DFT results

Q: What does GFN1-xTB (tight binding) give for Si2CGe [No. 8]?
A: The cell volume per atom is 16.2 Å³/atom.

Task: estimate the CHGNet 0.3.0 (machine-learned potential) result for Co6HfZr2Si6 [No. 12] ((001) in-plane biaxial strain of -1.6%).
Answer: cell volume per atom 13.3 Å³/atom

Task: estimate the GGA-PBEsol result for InGa2AlP4 [Pm] (+1% biaxial strain in the (010) plane).
Answer: cell volume per atom 22.0 Å³/atom

Q: What does SevenNet-l3i5 (machine-learned potential) give for InGaAl2O6 [No. 146] (R3-ordered, unlike-pair fraction 62%)?
A: The cell volume per atom is 10.1 Å³/atom.

Task: estimate the PET-MAD-S 1.6 (machine-learned potential) result for NbAsP [No. 8] (pressure: 8 GPa).
Answer: cell volume per atom 16.2 Å³/atom

Q: What does GGA-PBEsol give for NaCl-type GaSb?
A: The cell volume per atom is 23.1 Å³/atom.

Task: estimate the r²SCAN result for famatinite Cu3SbS4 [No. 121] ((001) in-plane biaxial strain of +1%).
Answer: cell volume per atom 19.5 Å³/atom
Experimentally, unstrained Cu3SbS4 (I-42m) has a volume of 19.49 Å³/atom (diffraction).

Task: estimate the PET-OMat-S (machine-learned potential) result for Fe2PBr [R-3m] (at 6 GPa).
Answer: cell volume per atom 14.4 Å³/atom

Q: What does SCAN give for osbornite (TiN)?
A: The cell volume per atom is 9.5 Å³/atom.
Measurements on TiN (Fm-3m) find a volume of 9.49 Å³/atom (diffraction).

Q: What does GGA-PBEsol give for ZrTiN2 [No. 187]?
A: The cell volume per atom is 10.6 Å³/atom.

Q: What does MACE-MPA-0 (machine-learned potential) give for Au2Se3 [Fdd2]?
A: The cell volume per atom is 25.9 Å³/atom.

Task: estimate the GGA-PBEsol result for MnPdTe2 [No. 164].
Answer: cell volume per atom 21.0 Å³/atom

Q: What does GGA-PBE give for Cd2P2O7 [No. 12]?
A: The cell volume per atom is 13.0 Å³/atom.
As measured, Cd2P2O7 (P-1) has a volume of 12.12 Å³/atom (292 K, diffraction).

Task: estimate the PET-OMat-S+D3(BJ) (machine-learned potential) result for Al5P3As2 [R3m].
Answer: cell volume per atom 21.2 Å³/atom

Task: estimate the LDA result for PdSn4 [No. 68].
Answer: cell volume per atom 23.0 Å³/atom
In experiments on PdSn4 (Ccce), the volume is 23.55 Å³/atom (diffraction).

Q: What does PET-OMat-S+D3(BJ) (machine-learned potential) give for Zn4TeSe3 [P-43m]?
A: The cell volume per atom is 24.0 Å³/atom.

Q: What does PET-OMAD-S (machine-learned potential) give for GaAlN2 [No. 187]?
A: The cell volume per atom is 10.4 Å³/atom.

Q: What does GGA-PBEsol give for Pt3Ni3GeSi2 [No. 119] ((001) in-plane biaxial strain of +1.5%)?
A: The cell volume per atom is 14.3 Å³/atom.

Task: estimate the WC result for AgCuPdSb [No. 216].
Answer: cell volume per atom 16.5 Å³/atom

Q: What does PET-OMAD-S (machine-learned potential) give for Pt2Mo-type VNi2?
A: The cell volume per atom is 11.0 Å³/atom.
In experiments on it, the volume is 11.57 Å³/atom (diffraction).

Task: estimate the rVV10 result for W3MoTe8 [No. 187].
Answer: cell volume per atom 26.6 Å³/atom

Q: What does GFN1-xTB (tight binding) give for InGa2N3 [No. 156] ((0001) in-plane biaxial strain of +2%)?
A: The cell volume per atom is 14.7 Å³/atom.

Q: What does GGA-PBEsol give for Ni5Cu3Al4 [No. 156] (pressure: 20 GPa)?
A: The cell volume per atom is 10.5 Å³/atom.

Task: estimate the PET-OMat-S (machine-learned potential) result for Fe4CoPdNi2 [No. 38] ((001) in-plane biaxial strain of +3%).
Answer: cell volume per atom 12.4 Å³/atom

Q: What does GGA-PBE give for Hf2WVO8 [No. 12] ((001) in-plane biaxial strain of -2%)?
A: The cell volume per atom is 11.9 Å³/atom.

Task: estimate the PET-MAD-S 1.6 (machine-learned potential) result for Ge5Si [No. 119].
Answer: cell volume per atom 22.4 Å³/atom

Q: What does GGA-PBE give for Ti4AlSiC2 [Pm]?
A: The cell volume per atom is 13.5 Å³/atom.

Q: What does GGA-PBEsol give for rock-salt SnSb ((001) in-plane biaxial strain of +0.8%)?
A: The cell volume per atom is 28.6 Å³/atom.
Experimentally, unstrained SnSb (Fm-3m) has a volume of 28.79 Å³/atom (diffraction).

Q: What does revPBE give for ZnAl2O4 spinel [Fd-3m] (+3% biaxial strain in the (001) plane)?
A: The cell volume per atom is 10.2 Å³/atom.
Measurements on unstrained ZnAl2O4 (Fd-3m) find a volume of 9.46 Å³/atom (diffraction).

Task: estimate the MACE-MPA-0 (machine-learned potential) result for TaWCrN3 [No. 156].
Answer: cell volume per atom 9.9 Å³/atom

Q: What does GGA-PBE give for In2NAs [P3m1]?
A: The cell volume per atom is 22.3 Å³/atom.

Q: What does SevenNet-l3i5 (machine-learned potential) give for In2PSb [No. 156]?
A: The cell volume per atom is 31.6 Å³/atom.